DFT results

Task: estimate the r2SCAN+D3(BJ) result for V2TiWS8 in Pmm2.
Answer: density 4.560 g/cm³, mean distance to the nearest neighbour 2.369 Å, lattice constant a 3.199 Å, lattice constant b 12.05 Å, lattice constant c 5.574 Å and mean distance from the W site to its 6 nearest neighbours 2.399 Å

Q: What does hybrid DFT (HSE06) give for Hf2Ag2ZnF14 in C2/m?
A: The computed band gap is 0.90 eV.

Q: What does r2SCAN+rVV10 give for C10H4N2S2 in P21/c ((010) biaxial strain, ε = +2%)?
A: The mean electron mass is 2.39 electron masses.

Q: What does DFT (PBEsol) give for GaAsO4 (gallium arsenate) in C2/m?
A: The volume is 11.1 Å³ per atom.
Experiment gives GaAsO4 (P3121) a volume of 13.61 Å³/atom (173 K, diffraction).

Task: estimate the DFT-LDA result for Zr2Hf2PtSe10 in P3m1 (under uniaxial strain of +1.5% in the [11-20] direction) (remark: doubtful: the gap is so narrow that the bands may be crossed or inverted).
Answer: computed band gap 0.07 eV

Task: estimate the DFT (r2SCAN) result for Zr3NiO in Cmcm ((010) biaxial strain, ε = +1.5%) (remark: doubtful: the average over energy may be far from the value at the Fermi level itself, and can even change the other way).
Answer: density of states within about 0.2 eV of the Fermi level 0.663 states/eV per atom

Q: What does MACE-MPA-0 (machine-learned potential) give for CuZnInSe3 in Cm?
A: The lowest optical phonon at the zone centre (negative if imaginary) is 43.81 cm⁻¹.

Task: estimate the DFT (r2SCAN) result for Ti2SiMoC4 in P3m1.
Answer: volume 12.3 Å³ per atom

Q: What does TM give for AuAlO2 in Pna21?
A: The computed smallest direct gap is 1.989 eV.

Task: estimate the r2SCAN+rVV10 result for Sc3AuGa3Ge2 in P-62m.
Answer: energy of formation -0.67 eV per atom

Task: estimate the rVV10 result for C9H5N in P-1 (at 0.5 GPa) (remark: doubtful: the cell isn't fully relaxed).
Answer: mean electron mass 2.05 electron masses

Q: What does DFT (r2SCAN) give for CoAu5Al2Bi2 in P3m1?
A: The volume is 21.0 Å³ per atom.

Task: estimate the SG4 result for Yb2O2S (ytterbium oxysulfide) in P-3m1 (at 3 GPa) (remark: 4f levels left out).
Answer: computed smallest direct gap 3.127 eV

Task: estimate the HSE12s result for Sr6In2O in Fm-3m (under uniaxial strain of +0.5% in the [111] direction).
Answer: density of states within about 0.2 eV of the Fermi level 1.046 states/eV per atom, energy relative to the unstrained cell 0.140 meV/atom and uniaxial stress, positive in tension 0.271 GPa

Q: What does PET-MAD-S 1.6 (machine-learned potential) give for Lu6Zn4CdSi in Cmmm?
A: The energy of formation is -0.41 eV per atom.

Task: estimate the GAM result for CaIrAlO6 in P-31c.
Answer: energy of formation -1.40 eV per atom

Q: What does DFT (r2SCAN) give for La4NbZrO10 in Amm2?
A: The volume is 17.4 Å³ per atom.

Q: What does DFT (PBEsol) give for PdCu2Cd2 in R-3m?
A: The density of states within about 0.2 eV of the Fermi level is 0.305 states/eV per atom, the elastic constant C11 is 187.5 GPa, the elastic constant C12 is 107.2 GPa, the elastic constant C13 is 89.74 GPa, the elastic constant C33 is 171.4 GPa and the elastic constant C44 is 14.65 GPa.

Q: What does DFT (PBEsol) give for Fe6BN2 in P-31m (at 15 GPa)?
A: The volume is 8.8 Å³ per atom.

Q: What does hybrid DFT (HSE06) give for In2GaP2As in Immm (at 15 GPa)?
A: The density of states within about 0.2 eV of the Fermi level is 0.370 states/eV per atom.

Task: estimate the DFT (PBEsol) result for Sc5In3 in C2/m.
Answer: volume 23.0 Å³ per atom

Q: What does DFT (r2SCAN) give for Eu3Mg4Y in P4/mmm?
A: The lowest optical phonon at the zone centre (negative if imaginary) is 48.76 cm⁻¹.

Q: What does MS-PBEl give for MgPb2I6 in C2/m?
A: The hole mass (harmonic mean over directions) is 1.164 m_e.

Q: What does GW (G0W0 from HSE06) give for TiS2 (titanium disulfide) in P63mc?
A: The computed band gap is 0.98 eV.
Experimentally, TiS2 (1T, P-3m1) has a band gap of 0.17 eV.